- tetragonal CoGa3 (P42/mnm, tetragonal): PET-OMat-S (machine-learned potential) volume 16.0 Å^3/atom; vs lab value: volume = 15.64 Å³/atom (diffraction)
- hexagonal LuAu2 (P6/mmm, hexagonal), under uniaxial strain of +2.4% in the [0001] direction: GGA-PBEsol (remark: doubtful) total energy per atom referenced to zero strain 4.136 meV/atom
- tetragonal TiW2Mn (P4/nmm, tetragonal), (001) biaxial strain, ε = +1.2%: r²SCAN a 4.397 angstrom, c 6.121 angstrom, density 13.20 g/cm3, mean NN distance 2.648 angstrom, shortest W–X distance (X in the first shell) 2.657 angstrom, longest W bond length in the first coordination shell 3.208 angstrom
- hexagonal InPO4 (P6222, hexagonal): TASK electron effective mass m* 0.55 m0
- tetragonal Rh8Ni (I4/mmm, tetragonal), under 4 GPa pressure: SevenNet-l3i5 (machine-learned potential) volume 13.7 Å^3/atom
- monoclinic TiSSe (Cm, monoclinic): r2SCAN+D3(BJ) (remark: doubtful: the gap is so narrow that the bands may be crossed or inverted) calculated band gap 0.13 eV
- monoclinic C10H10F6IN2P (C2/m, monoclinic), (100) biaxial strain, ε = -1.5%: r2SCAN+D3(BJ) longest P bond length in the first coordination shell 1.620 angstrom
- triclinic C6H5ClN2 (P-1, triclinic), under 2 GPa pressure: r2SCAN+D3(BJ) (remark: without LO-TO splitting) highest-frequency Γ mode without LO–TO splitting 3260 1/cm
- TaNb9 (P4/mmm), +1% biaxial strain in the (001) plane: GGA-PBEsol (remark: doubtful: the k-mesh, or the interpolation on it, may be too coarse) density of states within about 0.2 eV of the Fermi energy 1.561 states/eV per atom
- triclinic Ca2MgMoO6 (P-1, triclinic), keeping the Sr2MgMoO6 lattice: GGA-PBEsol onset energy of strong light absorption (abs. coeff. 10/μm) 2.777 eV, reflectance at 589 nm 19.89 %, 589 nm refractive index 2.610, k at 589 nm 0.000, 193 nm refractive index 2.542, k at 193 nm 0.201
- rhombohedral ordered AlAs0.75Sb0.25 (R3m, rhombohedral), under uniaxial strain of -2% in the [0001] direction: HSE calculated direct gap Eg,dir 1.538 eV, hole effective mass mh* harmonically averaged over directions 0.275 m0, total energy per atom referenced to zero strain 3.958 meV/atom, σ_uniaxial (tensile > 0) -2.562 GPa
- monoclinic HfRu3Si4 (Pm, monoclinic): GGA-PBEsol formation enthalpy -0.51 eV atom⁻¹
- cubic HfPtNi4 (F-43m, cubic), +3.38% shear, axes [001] and [110]: PBEsol+DMFT largest persistent d-electron local moment in the paramagnet 0.146 μ_B, instantaneous d-shell moment (maximum over sites) 1.029 μ_B, ratio of the quasiparticle effective mass to the band mass 1.537
- cubic HgSnBi2 (Fm-3m, cubic), under 4.5 GPa pressure: HLE17 (remark: doubtful) density of states within about 0.2 eV of the Fermi energy 0.630 states/eV per atom, average Fermi velocity 8.330 10⁵ m/s
- triclinic C8H5BrN2O6 (P-1, triclinic): HISS+SOC calculated band gap 4.09 eV
- trigonal ordered Mg0.25Zn0.75S0.625Se0.375 (P3m1, trigonal): r2SCANh calculated direct gap Eg,dir 2.752 eV